Calculated properties

[HSE] monoclinic Zn2Sn2S3Se in Cm, No. 8: calculated minimum vertical band gap = 2.002 eV
[LDA+SOC] cubic AgCuSb in F-43m, No. 216, under biaxial strain of -3% in the (001) plane: calculated bandgap energy = 0.00 eV
[HISS+SOC] CsCuC2 in P4/mmm: volume per atom = 28.5 Å3/atom
[GGA-PBEsol] tetragonal CaSn2Bi in P4/mmm, No. 123: lowest zone-center optical phonon frequency (negative if imaginary) = 59.99 cm⁻¹
[GGA-PBEsol] orthorhombic Cs2CdBr in Cmcm, No. 63: polycrystalline transverse sound velocity = 1.002 km s⁻¹, Debye temperature from elastic wave velocities = 90.54 K
[HSE] orthorhombic InBiO4 in Cmmm, No. 65, under biaxial strain of -0.75% in the (001) plane: calculated bandgap energy = 1.00 eV
[r²SCAN] orthorhombic SnV3C2Ge2 in Pmm2, No. 25 (remark: doubtful): volume per atom = 17.1 Å3/atom
[MACE-MPA-0 (machine-learned potential)] tetragonal BaZrCu in P4/nmm, No. 129 (remark: doubtful: it relaxed to a cell whose proportions differ from the given one's by over 8%): formation enthalpy = 0.15 eV per atom
[HSE] rhombohedral Ba3Lu4O9 in R32, No. 155: calculated bandgap energy = 4.77 eV; vs lab value: Ba3Lu4O9 (R3): band gap 5.64 eV (powder, diffuse reflectance)
[r²SCAN] K2NiF4-type Ca2SiO4: length of lattice vector a = 3.570 Å, length of lattice vector c = 11.68 Å, calculated density = 3.842 g/cm^3, average nearest-neighbor distance = 1.945 Å; vs lab value: a = 3.564, c = 11.66 Å (K2NiF4 type, synthesized at 22-26 GPa, powder X-ray diffraction); Ca2SiO4 (monoclinic (belite), P21/c): density 3.28 g/cm³
[GGA-PBEsol] rhombohedral ZnSe in R3m, No. 160, under biaxial strain of -2% in the (0001) plane: calculated minimum vertical band gap = 1.263 eV; vs lab value: unstrained ZnSe (cubic, F-43m): band gap 2.67 eV (300 K)
[GGA-PBEsol] rhombohedral La2Al2S in R-3m, No. 166: calculated bandgap energy = 0.00 eV
[r²SCAN] Al3InN4 in P-43m: longitudinal wave speed c_L in a polycrystal = 8.568 km s⁻¹, polycrystalline transverse sound velocity = 4.830 km s⁻¹, Debye temperature from elastic wave velocities = 707.4 K
[SevenNet-0+D3(BJ) (machine-learned potential)] Zn2SeCl2 in P-3m1: C44 = 8.36 GPa, polycrystalline Poisson's ratio ν (Hill average) = 0.320
[r²SCAN+D3(BJ)] tetragonal Rb5AuI4 in I4/mmm, No. 139: lowest zone-center optical phonon frequency (negative if imaginary) = 13.13 cm⁻¹, ε_∞ (isotropic average) = 2.847, long-wavelength refractive index n_∞ averaged over polarisation directions = 1.687, birefringence (n_e − n_o) = -0.006
[GGA-PBEsol] trigonal MgCdHg4Te6 in P3m1, No. 156: lowest zone-center optical phonon frequency (negative if imaginary) = 14.69 cm⁻¹
[r²SCAN] GaAlWO6 in P-31c: hole eff. mass (directional harmonic avg.) = 1.325 m₀
[r²SCAN] InAlPAs in P3m1: calculated bandgap energy = 1.40 eV
[r²SCAN] orthorhombic YAlO3 in Imma, No. 74, uniaxial [100] strain of -2%: volume per atom = 10.0 Å3/atom; vs lab value: unstrained YAlO3 (P63/mmc): volume 12.34 Å³/atom (diffraction)
[GGA-PBEsol] CsRb3HFBr2 in Pm: bulk modulus B_0 = 11 GPa
[rev-vdW-DF2] CsRb3K2As2 in P3m1, +1% uniaxial strain along [0001]: mean density of states in a window of roughly ±0.2 eV centred on E_F = 0.684 states/eV per atom
[PET-MAD-S 1.6 (machine-learned potential)] tetragonal LaRu2SiAs in I4mm, No. 107: volume per atom = 18.2 Å3/atom
[r²SCAN] In4Al2NSb2As3 in Pm: formation enthalpy = -0.21 eV per atom
[r²SCAN+SOC] tetragonal LaPd5P in P4/mmm, No. 123: mean density of states in a window of roughly ±0.2 eV centred on E_F = 0.410 states/eV per atom